At the rVV10 level, ZrPtS4 [C2/m] (+0.8% uniaxial strain along [001]) shows a hole mass (harmonic mean over directions) of 0.824 m_e, an energy relative to the unstrained cell of 0.279 meV/atom and a uniaxial stress, positive in tension of 0.573 GPa.
At the PBE level, Hg3Zn5Se8 [Pm] shows a shortest distance from Se to its first shell of neighbours of 2.469 Å and a longest distance from Se to its first shell of neighbours of 2.693 Å.
At the PBEsol level, MnFeCoNi5 [Pmm2] shows a net magnetic moment of 1.3 μB per atom.
According to PBE0, rhombohedral BiFeO3 [R3c] (at 10 GPa) has a theoretical band gap of 3.9 eV.
At the PBE level, Sn2Ge3SiN8 [Pm] (+2% biaxial strain in the (001) plane) shows a mean electron effective mass of 0.20 electron masses.
According to PBEsol, PtPdSi2 [Pmn21] (+1.6% uniaxial strain along [100]) has a density of states within about 0.2 eV of the Fermi level of 0.226 states/eV per atom, an energy relative to the unstrained cell of 1.440 meV/atom and a uniaxial stress, positive in tension of 1.855 GPa.
At the PBEsol level, cubic perovskite CsCdF3 [Pm-3m] (+1% biaxial strain in the (111) plane) shows a mean electron effective mass of 0.40 electron masses.
According to mBJ, 18R-ZnS [R3m] has a mean electron effective mass of 0.27 electron masses. Experimentally, ZnS (hexagonal (C6v)) has an electron mass of 0.28 m_e (single crystal).
At the RPBE level, TiWAl2Ni2 [Imm2] shows a density of states within about 0.2 eV of the Fermi level of 0.966 states/eV per atom.
At the PBEsol level, Pb3SnS4 [P4/mmm] (+1.6% biaxial strain in the (110) plane) shows a volume of 26 Å³ per atom.
According to PET-MAD-S 1.6 (machine-learned potential), a sheet of RuOCl2 (+2% biaxial strain in its plane) has a lowest optical phonon at the zone centre (negative if imaginary) of 133.6 cm⁻¹.
According to PBE, HgNCl [P21/c] (at 4 GPa) has a volume of 23 Å³ per atom.
According to PBE, CdZn3O4 [Pm] (+1.5% biaxial strain in the (001) plane) has a volume of 14 Å³ per atom.
According to PBE, a sheet of ScInNb2S4Se4 (+4% biaxial strain in its plane) has an energy relative to the unstrained cell of 17.27 meV/atom and a mean in-plane stress, positive in tension of 1.805 N/m.
At the PBEsol0 level, WMoSe2Te2 [P-6m2] (+1.2% biaxial strain in the (0001) plane) shows a theoretical smallest direct gap of 1.835 eV.
At the PBEsol level, BaCaZr2O6 [I-42m] (on the lattice of BaCaTi2O6) shows a mean distance to the nearest neighbour of 2.087 Å and a mean distance from the Zr site to its 6 nearest neighbours of 2.008 Å.
At the r2SCAN+rVV10 level, 2H-WSSe [P63mc] (+4.5% shear strain between [1-100] and [11-20]) shows a theoretical band gap of 1.0 eV. In the lab, WSSe (P3m1) shows an optical gap of 1.89 eV (film, 1 layer, 4 K, reflectance contrast and photoluminescence).
According to PET-MAD-S 1.6 (machine-learned potential), ZrTaNb2N4 [P-6m2] (-3% uniaxial strain along [0001]) has an energy relative to the unstrained cell of 16.49 meV/atom and a uniaxial stress, positive in tension of -16.20 GPa.
According to PET-OMAD-S (machine-learned potential), InBN2 [P-6m2] (remark: without LO-TO splitting) has a highest zone-center phonon frequency of 827 cm⁻¹.
According to r2SCAN+rVV10, Hf2NbO6 [P-3m1] (remark: doubtful: it includes the strain energy of another functional's geometry) has a formation energy of -3.4 eV per atom.
At the optB88-vdW level, Mg3Zn5S7Se [P3m1] shows a theoretical band gap of 1.7 eV.
According to PBE, TiHfCN [P4/mmm] has a bulk modulus of 258 GPa.
At the PBEsol level, tetragonal Sr3Ru2O7 (-3.6% uniaxial strain along [001], other dimensions held) shows a mean distance to the nearest neighbour of 2.070 Å, a shortest distance from Ru to its first shell of neighbours of 1.928 Å and a longest distance from Ru to its first shell of neighbours of 1.951 Å.
According to LDA, SnZnS2 [R3m] (+1.2% biaxial strain in the (0001) plane) has an energy relative to the unstrained cell of 2.312 meV/atom and a mean in-plane stress, positive in tension of 1.374 GPa.